Crystal	Symmetry	Case	lab value	Functional	Remark	Calculated E_g (direct) [eV]
SnSSe	-	sheet	-	HSE06	-	1.697
cubic ZrO2	Fm-3m	-	ZrO2 (monoclinic, P21/c): smallest direct gap 5.3 eV (electron energy loss spectroscopy)	revPBE	-	3.735
HfTiS4	Pc	-	-	PBEsol	-	0.547
W2MoO9	P-3m1	+2% (0001) biaxial strain	-	PBE	-	0.495
Sn3CdO4	Cm	-	-	LDA	-	0.938
chalcopyrite MgSiAs2	I-42d	-	band gap 1.83 eV	PBE0@PBE	-	2.370
MgSiO3	C2/m	[010] axis strained uniaxially by +0.75%	unstrained MgSiO3 (enstatite, Pbca): band gap 8.8 eV (300 K, normal-incidence specular reflectance)	PBE	-	4.663
K4SrSe2F2	P4/mmm	-	-	PBE+D3	-	1.312
LaYLuScO6	R3	-	-	rSCAN	-	4.393
InGa3Se3S	P3m1	-2% biaxial strain in the (0001) plane	-	HSE06@PBE	-	1.897
Sn2SSe	Amm2	-	-	PBE0@PBE	doubtful	1.822
Ag2SnBr6	Fm-3m	-	-	LDA	-	0.486
In2GaAlO6	P-6m2	-4.5% (0001) biaxial strain	-	LDA	-	2.547
GaB3N2As2	Pmm2	-	-	rVV10	-	1.091
LaLuO3	P3m1	-	LaLuO3 (Pnma): optical gap 5.6 eV (at an unstated temperature, on a single crystal)	LDA	-	4.269
Ag2BiO3	Pc	+1.12% shear strain between [100] and [010]	Ag2BiO3 (Pnn2): optical gap 1.25 eV (roughly, at an unstated temperature, by spectroscopic ellipsometry, on a polycrystal)	PBEsol	doubtful: it relaxed to a cell whose proportions differ from the given one's by over 8%	0.567